Computed values

1. Sb₄Se₃Te₃ [C2/m], (010) face, 4.1 Å thick: WC EA 3.30 eV
2. wurtzite indium(III) phosphide [P6₃mc], (112̄0) face, 4.2 Å thick: PBE EA 3.56 eV; vs expt.: InP (F-43m): electron affinity = 4.4 eV (300 K)
3. In₅GaSe₆ [Cm], atomically thin sheet, 2 layers thick: PBE+D3(BJ) (remark: doubtful) EA 4.50 eV
4. hafnium dioxide (HfO₂) [Pbca], (001) face, 10.1 Å thick: vdW-DF-cx EA 3.85 eV; vs expt.: HfO2 (phase not stated): electron affinity = 2.7 eV
5. ferroelectric lithium tantalate, (112̄0) face, 7.7 Å thick: PBEsol EA 3.97 eV
6. BiSbSeTe2 [C2/m], sheet, 1 layer: r2SCAN+rVV10 EA 4.31 eV
7. SnSi₃ [R3m], (112̄0) face, 12.2-Å-thick slab passivated with hydrogen: HSEsol EA 3.47 eV
8. w-boron nitride, (112̄0) face, 8.9 Å thick: PBEsol EA 2.92 eV; vs expt.: BN (cubic, F-43m): electron affinity = -0.3 eV
9. LaTeF [P4/nmm], (100) face, 10.6 Å thick: HSE06 EA 2.60 eV
10. B1 calcium telluride, (110) face, 6.7 Å thick: PBE+D3(BJ) EA 3.09 eV; vs expt.: CaTe (Fm-3m): electron affinity = 3.53 eV (temperature dependence of conductivity and thermionic emission)
11. Cs₂Au₂Br₃Cl₃ [Fmm2], (110) face, 16.1 Å thick: PBE (remark: doubtful: the k-mesh, or the interpolation on it, may be too coarse) EA 5.38 eV
12. carbon (C) [Fd3̄m], (110) face, 7.5-Å-thick slab passivated with hydrogen: PBEsol EA 1.01 eV
13. TlYS₂ [R3̄m], (112̄0) face, 7.9 Å thick: HSE06@PBE EA 2.69 eV
14. wurtzite CdTe [P63mc], (11-20) surface, 4.6 Å film: HSE06@PBE EA 3.01 eV; vs expt.: CdTe (cubic, F-43m): electron affinity = 4.28 eV
15. HgZn₅Te₆ [Cm], (010) face, 13.0 Å thick: HSE06@PBE EA 3.50 eV
16. β-silicon carbide, (110) face, 6.2-Å-thick slab passivated with hydrogen: r2SCAN EA 2.50 eV